monoclinic NaCaScBr6 in Cc was studied in r2SCAN+rVV10, where its density ρ equals 3.58 g/cm³ and its cohesive energy (E_coh) equals 3.83 eV/atom. rhombohedral Na2BiTaO6 in R3 was studied in HSE, where its calculated band gap equals 2.83 eV. Within GGA-PBE, cubic NaBaPt in F-43m is found to have an atomic volume of 33.0 Å³/atom. Within r²SCAN, orthorhombic TiP2 (titanium diphosphide) in Pnma is found to have a density ρ of 4.28 g/cm³, a cohesive energy (E_coh) of 4.70 eV/atom and a density of states at the Fermi energy of 0.20 per eV per atom. Measurements on TiP2 (phase not stated) find a density of 4.272 g/cm³ (X-ray). ScNbO4 in P-1 was studied in r²SCAN, where its density ρ equals 3.78 g/cm³, its energy above the convex hull of competing phases equals 106 meV atom⁻¹ and its cohesive energy (E_coh) equals 6.89 eV/atom. Within r²SCAN, TiNi2Si2 in I4/mmm is found to have a density ρ of 5.78 g/cm³, a cohesive energy (E_coh) of 5.31 eV/atom and a density of states at the Fermi energy of 0.71 per eV per atom. Within r2SCAN+rVV10, tetragonal BeInGaTe4 in I-4 is found to have an atomic volume of 30.0 Å³/atom. orthorhombic Ba2ZnF6 in Cmce was studied in GGA-PBEsol, where its E_f equals -3.37 eV/atom. A neutral vacant O site (VO) in nordenskiöldine (CaSn(BO3)2) (at the O-rich extreme) was studied in r²SCAN, where its defect formation enthalpy ΔHf equals 5.52 eV. Within r2SCAN+rVV10, a (111)-oriented surface of tetragonal LaB2C2 in P4/mbm is found to have a work function Φ of 2.65 eV. Within r2SCAN+rVV10, the (0001) surface of Zr2Tl2N in P-3m1 is found to have a work function Φ of 4.42 eV. Within r²SCAN, monoclinic Na2CeO3 (sodium cerate) in C2/m is found to have an E_f of -2.67 eV/atom. AlGa3As2Sb2 on +0.5%-strained GaInAs2 (cation first) was studied in GGA-PBEsol, where its magnitude of the barrier strain equals 0.157 %. A (211)-oriented surface of B2 LaZn was studied in GGA-PBE, where its surface energy σ equals 0.89 J m-2. A (101)-oriented surface of orthorhombic HgCd2F6 in Immm was studied in band alignment in G0W0 (on r2SCAN's bands), where its quasiparticle ionisation energy (IE) from G_0W_0 equals 10.07 eV and its G0W0 electron affinity equals 4.89 eV. Within r²SCAN, CO2 in I-42d is found to have an electronic contribution to the dielectric constant from r2SCAN of 3.09. orthorhombic SrY4Si4 in Pmmn was studied in r²SCAN, where its Wulff-averaged surface energy equals 0.59 J m-2, its area fraction of the dominant facet family in the Wulff shape equals 58 %, its Wulff shape flatness equals 2.59, its elongation of the equilibrium morphology equals 1.3, its Wulff crystal sphericity equals 0.74 and its energy of formation for a particle 5 nanometres in size equals -0.606 eV/atom. neighboring Al–vacancy pair in Y2O3 (4-fold vacancy site, Δμ(O) = −4 eV) was studied in VASP (HSE06 single points, Freysoldt) (remark: Fermi level 2 eV below the conduction edge), where its E^f equals 3.56 eV. Within r2SCAN+rVV10, CaCu5-type ThIr5 is found to have an atomic volume of 17.4 Å³/atom. In experiments on it, the volume is 17.48 Å³/atom (diffraction). Within GGA-PBE, a (101)-oriented surface of tetragonal Au2Be in I4/mcm is found to have a work function Φ of 4.89 eV. HfO2: monoclinic HfO2 with 1 Si and 2 H added, and 1 Hf and 1 O removed, in charge state −2, structure c2a1cd was studied in r²SCAN, where its E − E_start equals -3.26 eV. trigonal CaPtAl4Si2 in P-3m1 was studied in r²SCAN, where its atomic volume equals 19.8 Å³/atom. Within r²SCAN, SnWO4 in P213 is found to have an E_f of -2.00 eV/atom. Experimentally, SnWO4 (phase not stated) has a formation enthalpy of -1163 kJ/mol (298 K). the C-polar (111) surface of zinc-blende SiC at +2.5% applied strain with NC at two-thirds of the sites and phosphorus at the rest was studied in VASP (PBE), where its grafting energy E_graft equals 0.626 eV per site, its E_vac − E_VBM equals 9.62 eV and its electron affinity (EA) equals 8.42 eV. InAs with 47% GaAs, doped with 10^17.98 cm⁻³ Zn, grown at 720 °C with anion share 0.57 was studied in HSE (33% exact exchange) defect energies in mass action, where its log₁₀ of the free-hole density nh in cm⁻³ equals 17.91, its log₁₀ of the charge carried by compensating defects in e per cm³ equals 12.62, its base-10 logarithm of the equilibrium solubility in cm⁻³ equals 19.71 and its supersaturation in energy terms equals -0.663 eV. hexagonal LaCuSi in P63/mmc was studied in r²SCAN, where its atomic volume equals 21.5 Å³/atom. Measurements on it find a volume of 21.41 Å³/atom (diffraction). Within our DFT code (LDA, rigid bands), H|Ge2|H at +1.5% strain with 16×10¹² electrons per cm² is found to have a ΔEg (Stark) of -8 meV, a gate voltage of 1.64 V and a capacitance-equivalent thickness t_CET of 1.99 nm. A (110)-oriented surface of cubic Pd3PbH in Pm-3m was studied in r2SCAN+rVV10, where its surface energy σ equals 1.05 J m-2. Within an optimally tuned hybrid (PBE-based), rhombohedral MgPdF6 in R-3 is found to have a tuned SR EXX fraction of 38.4 % and a quadratic spread of the Wannier function used to tune the functional of 3.16 Å². Within r²SCAN, tetragonal LaRh2P2 in P4/nmm is found to have an E_f of -1.23 eV/atom. Within r²SCAN, cubic LaNi4Zn in F-43m is found to have a maximum on-site magnetic moment of 0.26 Bohr magnetons, a net magnetization of 0.10 T, an absolute spin polarisation at the Fermi level of 48 % and an energy advantage of parallel spin alignment over the best alternative arrangement of 4 meV per magnetic atom. Within r2SCAN+rVV10, w-aluminum nitride is found to have a calculated band gap of 4.87 eV. When AlN (P63mc) is measured, the band gap is 6.1 eV (direct).